Simulation summary

trigonal HfZr2S2Se4 (space group P3m1, No. 156)
functional: HSE06+BSE
median energy of the optical transitions: 3.059 eV

monoclinic Zn4Hg3Te7 (space group Cm, No. 8)
functional: HSE06
calculated band gap: 1.08 eV

monoclinic AgRu5Nb4 (space group C2/m, No. 12)
functional: r²SCAN
density: 10.38 g/cm³
mean distance to the nearest neighbour: 2.630 Å
lattice constant a: 14.55 Å
lattice constant b: 4.240 Å
lattice constant c: 5.426 Å
β of the conventional cell: 109.7 °

monoclinic Hg6Cd4TeS3Se6 (space group Pm, No. 6)
functional: PBEsol
mean distance from the Hg site to its 4 nearest neighbours: 2.648 Å

cubic RhThAs (space group F-43m, No. 216), lattice parameters set to ThRhSb values
functional: revM06
calculated band gap: 2.10 eV

TiCrNb2C4 (space group C2/m)
functional: PBEsol
calculated band gap: 0.00 eV

orthorhombic WRh2MnO8 (space group Cmmm, No. 65), ε_biax = -2.4% in the (100) plane
functional: PBEsol
net moment: 0.22 μB/atom

tetragonal InPtSi (space group P4/nmm, No. 129), uniaxially strained by +1.5% along [110], zero transverse strain
functional: vdW-DF2
density of states within about 0.2 eV of the Fermi level: 0.333 states/eV per atom

tetragonal ZrSc2Cd (space group P4/mmm, No. 123), ε_biax = +2.25% in the (001) plane
functional: HSE06
density of states within about 0.2 eV of the Fermi level: 0.563 states/eV per atom
mean Fermi velocity: 3.347 10⁵ m/s

triclinic C16H10O4S10 (space group P-1, No. 2), at 2 gigapascals
functional: HSE06+D3(BJ)
volume: 11.7 Å³/atom
lab value: C16H10O4S10 (P-1) at ambient pressure: volume = 13.41 Å³/atom (110 K, diffraction)

tetragonal PbAg2SiO4 (space group I-4, No. 82)
functional: PET-MAD-S 1.6 (machine-learned potential)
volume: 14.4 Å³/atom

orthorhombic BiAgPd3Ni3 (space group Amm2, No. 38), NM calculation
functional: HSE06
calculated band gap: 0.00 eV

orthorhombic Sn3CuAgAu7 (space group Imm2, No. 44), uniaxially strained by +2.4% along [010], zero transverse strain
functional: HISS
density of states within about 0.4 eV of the Fermi level: 0.261 states/eV per atom

triclinic C16H8N2 (space group P-1, No. 2), at 3 gigapascals
functional: HSE06+D3(BJ)
calculated smallest direct gap: 1.891 eV

orthorhombic Mn2SeTe (space group Pmmn, No. 59), ε_biax = +3% in the (001) plane
functional: r²SCAN
remark: not the ground state
longest distance from Mn to its first shell of neighbours: 2.970 Å
strain normal to the (001) plane: -1.982 %

hexagonal Al2Au3La (space group P6/mmm, No. 191)
functional: r2SCAN+rVV10
remark: doubtful: it includes the strain energy of another functional's geometry
energy of formation: -0.65 eV/atom